| formula | symmetry | system | functional | remark | result | expt. |
|---|---|---|---|---|---|---|
| In<sub>4</sub>Sn | C2/m | +1.5% biaxial strain in the (001) plane | PBE | - | perpendicular strain ε<sub>⊥</sub> along the (001) normal -0.968 % | - |
| Mg<sub>2</sub>ZnGe | Cmcm | - | PBE | - | mean atomic volume 19.2 Å3/atom | - |
| Ni<sub>5</sub>Cu<sub>3</sub>In<sub>4</sub> | P3m1 | +1% uniaxial strain along [0001] | SevenNet-0 (machine-learned potential) | - | E<sub>strain</sub> 0.432 meV atom⁻¹; applied uniaxial stress (σ > 0 for tension) 0.948 GPa | - |
| Sn2CGe | R3m | - | PBEsol | - | density of electronic states g(E) within roughly 0.2 eV on either side of the Fermi level 0.194 states/eV per atom; average Fermi velocity 4.361 10⁵ m/s | - |
| GaAl3P2Sb2 | P-4m2 | +3% biaxial strain in the (001) plane | PBE0 | - | theoretical energy band gap 2.07 eV | - |
| Cd<sub>6</sub>S<sub>3</sub>SeTe<sub>2</sub> | P3m1 | +4.5% biaxial strain in the (0001) plane | PET-MAD-S 1.6 (machine-learned potential) | - | mean atomic volume 30.3 Å3/atom | - |
| tetragonal ordered Ba0.5Sr0.5HfO3 | P4/mmm, no. 123 | (110)-plane biaxial strain: -1.6% | PBEsol | - | cell parameter a 4.115 Å; lattice parameter c 8.117 Å; density 8.193 g/cm³; average distance from each atom to its closest neighbor 2.202 Å; minimum distance from O to its nearest neighbors 2.005 Å; longest O bond length in the first coordination shell 2.058 Å | - |
| Fe2PdPt3Ni2 | Cmmm | - | WC | - | density of electronic states g(E) within roughly 0.2 eV on either side of the Fermi level 0.889 states/eV per atom; spin polarization ratio near the Fermi energy -51.90 %; largest local spin magnetic moment μ<sub>spin</sub> 3.110 μB | - |
| SrNaIn2 | Fm-3m | -2.4% uniaxial strain along [110] | PBE | - | lowest optical phonon frequency at Γ (imaginary shown as negative) 53.86 1/cm | - |
| BiSb3STe5 | R3m | - | PBE+D3(BJ) | - | theoretical lowest direct band-gap energy E<sub>dir</sub> 0.237 eV | - |
| Sb<sub>2</sub>S<sub>3</sub> | - | freestanding sheet | TPSS | - | E<sub>vac</sub> − E<sub>CBM</sub> 5.16 eV | - |
| CoAuCu<sub>2</sub>Sn<sub>4</sub> | P3m1 | - | revTPSS | - | density of electronic states g(E) within roughly 0.2 eV on either side of the Fermi level 0.387 states/eV per atom | - |
| Sr2TiHfO6 | P4/mmm | - | PBE | doubtful: it includes the strain energy of another functional's geometry | E<sub>f</sub> -3.18 eV per atom | - |
| FePt2Pd | Pmmm | - | PBEsol | without LO-TO splitting | top zone-centre optical mode 218 1/cm | - |
| CrMoAl<sub>8</sub> | C2/m | - | PBEsol | - | first-shell ⟨d⟩ at the Al site 2.674 Å | - |
| WO<sub>3</sub> | Cmcm | +3% shear strain between [001] and [100] | HSE06@PBE | - | theoretical energy band gap 2.94 eV | unstrained WO3 (P21/c): band gap = 2.7 eV |
| Mg<sub>2</sub>GePBr<sub>3</sub> | P4/mmm | - | PET-OMAD-S (machine-learned potential) | - | E<sub>f</sub> -0.89 eV per atom | - |
| Co<sub>3</sub>Pd | C2/m | on the lattice of Co3Cu | BLYP | - | density of electronic states g(E) within roughly 0.2 eV on either side of the Fermi level 1.004 states/eV per atom; average Fermi velocity 3.009 10⁵ m/s; spin polarization ratio near the Fermi energy -74.05 %; largest local spin magnetic moment μ<sub>spin</sub> 1.710 μB | - |
| SnSSe | - | freestanding sheet, -1.5% uniaxial strain in its plane, at right angles to a shortest lattice vector | PBE | - | E<sub>strain</sub> 1.960 meV atom⁻¹; σ<sub>2D</sub> (uniaxial, tensile positive) -0.938 N/m | - |
| beta-tridymite SiO2 | P63/mmc | +0.8% biaxial strain in the (10-10) plane | LDA | - | theoretical lowest direct band-gap energy E<sub>dir</sub> 6.436 eV | unstrained SiO2 (P42/mnm): optical gap = 8.75 eV (single crystal, 290 K, optical absorption threshold) |
| HfZrC<sub>2</sub> | R-3m | +1.6% biaxial strain in the (11-20) plane | PBEsol | - | density of electronic states g(E) within roughly 0.2 eV on either side of the Fermi level 0.152 states/eV per atom; average Fermi velocity 5.888 10⁵ m/s; E<sub>strain</sub> 10.37 meV atom⁻¹; mean in-plane normal stress in the tension-positive convention 8.207 GPa | - |
| MgSiN<sub>2</sub> | R3m | - | LDA | - | mean atomic volume 10.5 Å3/atom | - |
| Ti<sub>3</sub>AlC<sub>2</sub> | P6<sub>3</sub>/mmc | - | PBEsol | - | cell parameter a 3.051 Å; lattice parameter c 18.51 Å; density 4.331 g/cm³; average distance from each atom to its closest neighbor 2.216 Å; minimum distance from C to its nearest neighbors 2.060 Å; longest C bond length in the first coordination shell 2.178 Å | a = 3.072 Å (hexagonal MAX phase (312), synchrotron powder XRD), density = 4.2 g/cm³ (312 MAX phase) |
| TiPO4 | Cmcm | - | PBEsol | - | mean atomic volume 10.7 Å3/atom | volume = 11.09 Å³/atom (diffraction) |